Sb2RuAlO6 in C2/m, under 6 GPa pressure by DFT-LDA (remark: doubtful) → largest local magnetic moment (spin contribution) 0.001 μ_B
V4K2O9 in C2/m by PBE+U → largest local magnetic moment (spin contribution) 1.100 μ_B
cobalt chromite in F-43m by DFT (PBE) → largest local magnetic moment (spin contribution) 2.816 μ_B
manganese phosphorus trisulfide in C2/m, (001) in-plane biaxial strain of +1%, no out-of-plane cell relaxation by vdW-DF → largest local magnetic moment (spin contribution) 4.391 μ_B; vs expt.: unstrained MnPS3 (monoclinic layered, antiferromagnetic, C2/m): ordered moment = 4.43 μB (for Mn, neutron powder diffraction)
BiAsCr2O6 in R3 by r2SCAN meta-GGA → largest local magnetic moment (spin contribution) 2.897 μ_B
GaFeCs2S4 in C2, (001) in-plane biaxial strain of -1.5% by r2SCAN meta-GGA → largest local magnetic moment (spin contribution) 3.622 μ_B
orthorhombic CrVO4 in Cmcm by HSE06 hybrid DFT → largest local magnetic moment (spin contribution) 2.885 μ_B; vs expt.: ordered moment = 2.1 μB (powder, for Cr, 4.2 K, low-resolution neutron diffraction)
FeInZn4O7 in P6_3/mmc by PBE+U → largest local magnetic moment (spin contribution) 4.320 μ_B
V4Ni3AgO12 in C2/m by r2SCAN meta-GGA → largest local magnetic moment (spin contribution) 1.580 μ_B
Na3VSb2Cl2 in Fmm2 by DFT (PBE) → largest local magnetic moment (spin contribution) 1.977 μ_B
Cr3Mg2O8 in P6_3mc by r2SCAN meta-GGA → largest local magnetic moment (spin contribution) 2.230 μ_B
CuNaRbBr4 in I-4m2 by r2SCAN meta-GGA → largest local magnetic moment (spin contribution) 0.493 μ_B